As measured, Se (P3221) at ambient pressure has a highest zone-centre phonon of 237 cm⁻¹ (Raman-active A1 mode). DFT (LDA) predicts that rhombohedral Se [R-3] (at 8 GPa) (remark: without LO-TO splitting) has a highest zone-center phonon of 199 cm-1. DFT (r2SCAN) gives AgCuPbSiTe4 [I-4] an electron effective mass of 0.94 m_e. DFT (r2SCAN) predicts that Mg2NbPd3 [P4/mmm] ((100) plane strained biaxially by +2%, remaining dimensions unchanged) (remark: doubtful) has an energy relative to the unstrained cell of 11.41 meV/atom. SevenNet-l3i5+D3(BJ) (machine-learned potential) predicts that K2FeGeTe4 [I-42m] has an elastic constant C44 of 9.30 GPa, a Poisson's ratio (Hill average) of 0.295, a longitudinal speed of sound in a polycrystal of 2.643 km/s, a transverse speed of sound in a polycrystal of 1.424 km/s and an elastic Debye temperature of 151.2 K.